DFT results

PBEsol predicts that NbAu2 [P6/mmm] has an atomic volume of 17 Å³/atom. When NbAu2 (P6/mmm) is measured, the volume is 16.69 Å³/atom (diffraction).